Computed values

Task: estimate the rVV10 result for a 2D form of Mo$_{3}$S$_{10}$TaW (space group Cm) (1 layer).
Answer: E$_{form}$ -0.9 eV/atom

Task: estimate the HSE06+D3(BJ) result for a neutral Mo vacancy (6-fold site) in Mo$_{2}$S$_{7}$TeV$_{2}$ (space group P3m1) (36-atom cell).
Answer: DOS near E$_{F}$ (about ±0.4 eV) 0.177 states/eV per atom, spin polarization ratio near the Fermi energy 16.81 %, net spin magnetic moment per cell 6.04 Bohr magnetons and largest on-site spin moment 1.146 Bohr magnetons

Task: estimate the GGA-PBEsol result for Cd$_{2}$Mg$_{2}$SeTe$_{3}$ (space group C2).
Answer: average electron effective mass 0.13 m₀

Q: What does HSE give for MgO$_{3}$Zn$_{2}$ (space group Cc)?
A: The E$_{form}$ is -1.9 eV/atom.

Q: What does HSE06+D3(BJ) give for a neutral Pt vacancy (site 1 of 2) in Pt$_{2}$Se$_{10}$Ta$_{2}$Ti (space group P1) (30-atom cell)?
A: The DOS near E$_{F}$ (about ±0.4 eV) is 0.167 states/eV per atom.

Task: estimate the HSE result for the (001) surface of CaLaSe2 (space group I41/amd) (14.8 Å film) (remark: doubtful: the k-mesh, or the interpolation on it, may be too coarse).
Answer: DOS near E$_{F}$ (about ±0.2 eV) 0.265 states/eV per atom

Q: What does PET-OMat-S (machine-learned potential) give for Cd substituting for Co in Mn2FeCoN4 (space group I-4) (1 in 4)?
A: The ΔE$_{sub}$ is 2.3 eV.

Task: estimate the GGA-PBEsol result for the (110) surface of Ag8Zn2Ga (space group C2/m) (7.8 Å film).
Answer: DOS near E$_{F}$ (about ±0.2 eV) 0.293 states/eV per atom

Q: What does HISS give for a 2D form of HfPtS$_{6}$Sn (space group P312) (1 layer)?
A: The computed energy gap is 2.9 eV.

Q: What does r²SCAN give for C on the Ge site (site 2 of 3) in Ge$_{7}$Si$_{4}$Sn$_{3}$ (space group R3) (1 in 14)?
A: The lattice parameter along the a axis is 10.61 Å, the c is 9.867 Å, the mean dopant–neighbour distance over the 4 closest atoms is 2.033 Å and the change in average atomic volume is -5.108 %.

Q: What does WC give for the I$_{2}$Pb$_{3}$S$_{2}$(110) surface (space group C2/m) (12.3 Å film)?
A: The EA is 3.7 eV.

Task: estimate the GGA-PBEsol result for the (110) surface of Ba4SbBr5 (space group C2/m) (4.7 Å film).
Answer: surface energy per unit area 0.3 J/m2

Q: What does BEEF-vdW give for Bi on the Sn site (next to 1 Ge and 3 Sn) in Ge$_{2}$Si$_{5}$Sn$_{5}$ (space group Pm) (1 in 10)?
A: The DOS near E$_{F}$ (about ±0.4 eV) is 0.191 states/eV per atom.

Q: What does r²SCAN give for the (110) surface of Nb2CrMn (space group Fm-3m) (6.5 Å film)?
A: The E$_{vac}$ − E$_{F}$ is 4.5 eV.

Task: estimate the GGA-PBEsol result for Ag$_{4}$As$_{3}$Ba$_{2}$Sb (space group C222).
Answer: lattice parameter along the a axis 6.452 Å, unit cell dimension b 6.456 Å and c 11.21 Å

Q: What does r²SCAN give for a neutral Sc vacancy (next to 6 Al, 2 In and 6 Sc) in Al$_{5}$InSc$_{6}$ (space group Immm) (24-atom cell)?
A: The average outward relaxation of the first-neighbor shell around the defect is -0.134 Å and the maximum host-atom displacement is 0.491 Å.

Task: estimate the r²SCAN result for Ba$_{2}$PSb$_{2}$Sc$_{2}$ (space group I4/mmm).
Answer: DOS near E$_{F}$ (about ±0.2 eV) 0.829 states/eV per atom

Task: estimate the HSE result for Hg$_{2}$SeTe$_{5}$Zn$_{4}$ (space group Cm).
Answer: computed maximum bandgap in the neighbourhood of the Fermi energy 1.102 eV and computed E$_{LUMO}$ − E$_{HOMO}$ 1.102 eV

Q: What does HSE give for C$_{8}$GeMg$_{8}$N$_{15}$ (space group P1) (middle pair)?
A: The computed maximum bandgap in the neighbourhood of the Fermi energy is 2.023 eV and the computed E$_{LUMO}$ − E$_{HOMO}$ is 2.023 eV.

Q: What does LDA give for L12-ordered Fe$_{3}$Pt?
A: The DOS near E$_{F}$ (about ±0.4 eV) is 1.581 states/eV per atom, the spin polarization ratio near the Fermi energy is -1.25 % and the largest on-site spin moment is 2.349 Bohr magnetons.
In experiments on it, the ordered moment is 2.7 μB (for Fe).

Q: What does HISS give for a neutral Ca vacancy in CaN$_{4}$Si$_{2}$Zn (space group I$\bar{4}$) (40-atom cell)?
A: The computed maximum bandgap in the neighbourhood of the Fermi energy is 3.629 eV, the computed E$_{LUMO}$ − E$_{HOMO}$ is 0.000 eV, the net spin magnetic moment per cell is 2 Bohr magnetons and the largest on-site spin moment is 0.284 Bohr magnetons.

Task: estimate the r²SCAN result for BiSb$_{4}$Sn$_{5}$ (space group I4/mmm).
Answer: atomic volume 29 Å3/atom

Task: estimate the r2SCAN+SOC result for the neutral H interstitial in InPt$_{3}$ (space group C2/m) (32-atom cell).
Answer: DOS near E$_{F}$ (about ±0.4 eV) 0.534 states/eV per atom

Task: estimate the SG4 result for the NiSe$_{4}$V$_{2}$(010) surface (space group C2/m) (5.0 Å film) (remark: doubtful: it includes the strain energy of another functional's geometry).
Answer: surface energy per unit area 0.6 J/m2